[HSE06@PBE] CdZn3S4 [P3m1]: computed band gap = 2.51 eV; vs experimental value: Cd0.25Zn0.75S (alloy, P63mc): band gap = 3.2 eV (film, optical absorption)
[LAK] BaNiF4 [Cmc21], -0.75% uniaxial strain along [100] (remark: doubtful): orientationally averaged effective hole mass (harmonic average) = 7.508 mₑ
[GGA-PBE] NaYZr2O6 [Amm2], started as Cm: computed Eg^dir = 3.872 eV
[WC] cubic Cs2PdF6 [Fm-3m], uniaxial [111] strain of +2%, laterally clamped (remark: doubtful): orientationally averaged effective hole mass (harmonic average) = 4.399 mₑ
[SevenNet-0 (machine-learned potential)] rhombohedral CdMgS2 [R3m], +1% (0001) biaxial strain: ΔE vs. the undeformed cell = 1.453 meV per atom, avg. in-plane stress (+ = tension) = 0.938 GPa
[GGA-PBE] 4H-Cu [P63/mmc]: D(E) averaged from about 0.2 eV below to about 0.2 eV above EF = 0.318 states/eV per atom, Voigt–Reuss–Hill shear modulus = 47.91 GPa, Young's modulus (Voigt–Reuss–Hill average) = 129.2 GPa, C11 = 216.6 GPa, C12 = 129.0 GPa, C13 = 86.47 GPa; vs experimental value: Cu (Fm-3m): Young's modulus = 129.8 GPa (298 K, OFHC grade); Cu (fcc, Fm-3m): shear modulus = 46 GPa
[RPBE] Zn2In2O5, 2D sheet: electron affinity (EA) = 6.26 eV
[r²SCAN] monoclinic HfWO4 [Pc] (remark: doubtful: the average over energy may be far from the value at the Fermi level itself, and can even change the other way): D(E) averaged from about 0.4 eV below to about 0.4 eV above EF = 0.331 states/eV per atom
[GGA-PBEsol] cubic CoPtAl2 [Fm-3m], cell parameters taken from CoNiAl2: magnetic moment per atom = 0.22 μ_B/atom
[GGA-PBEsol] orthorhombic Co3NiSi8 [Pmmm], +3% (001) biaxial strain: V/N = 13.0 Å³ per atom
[PBE+D3(BJ)] orthorhombic CuAlOSe [Pmm2]: computed band gap = 0.00 eV
[LDA] bismuth trisulfide, 2D sheet, εxx = +6%, other strain components zero, x ∥ shortest lattice vector: electron effective mass m* = 0.13 mₑ
[GGA-PBE] trigonal PbGe2Te3 [P-3m1]: V/N = 29.8 Å³ per atom
[GFN1-xTB (tight binding)] cubic Zr2CuSe4 [Fd-3m], +1% (110) biaxial strain: D(E) averaged from about 0.4 eV below to about 0.4 eV above EF = 0.867 states/eV per atom, ΔE vs. the undeformed cell = 1.545 meV per atom, avg. in-plane stress (+ = tension) = 0.973 GPa
[GGA-PBEsol] tetragonal TaRuCo2 [P4/mmm]: lattice constant a = 3.698 Å, unit-cell edge length c = 3.663 Å, density = 13.26 g/cm^3, avg. NN distance rNN = 2.603 Å
[SevenNet-0 (machine-learned potential)] hexagonal WCoGe [P-62m]: min. optical phonon freq. at Γ (imag. as negative) = 40.29 cm-1
[GGA-PBEsol] trigonal MnZnSe2 [P-3m1]: V/N = 18.7 Å³ per atom
[r²SCAN] orthorhombic BaSrRu2O6 [Amm2] (remark: doubtful: it includes the strain energy of another functional's geometry): formation energy = -1.93 eV/atom
[GW (G0W0 from PBE)] tetragonal lithium zinc orthophosphate [I-4], +2% uniaxial deformation along [001]: computed Eg^dir = 7.952 eV
[r²SCAN] NbV4Si3 [I4/mcm], +2.4% biaxial strain in the (001) plane: out-of-plane strain normal to (001) = -1.455 %
[rSCAN] SrSc2TiO6 [R32]: electron effective mass m* = 1.13 mₑ
[GGA-PBEsol] orthorhombic TaPtAl2 [Pmc2_1], uniaxial [001] strain of +2%, laterally clamped: D(E) averaged from about 0.2 eV below to about 0.2 eV above EF = 0.502 states/eV per atom, ΔE vs. the undeformed cell = 4.047 meV per atom, tension-positive uniaxial stress = 4.067 GPa
[r²SCAN] monoclinic Cu6Sn5 [C2/c], +3% (001) biaxial strain: maximum distance from Cu to its first-shell neighbors = 2.916 Å, out-of-plane strain normal to (001) = -2.347 %
[GGA-PBEsol] tetragonal Na2TaNbO6 [P4/mmm]: V/N = 12.3 Å³ per atom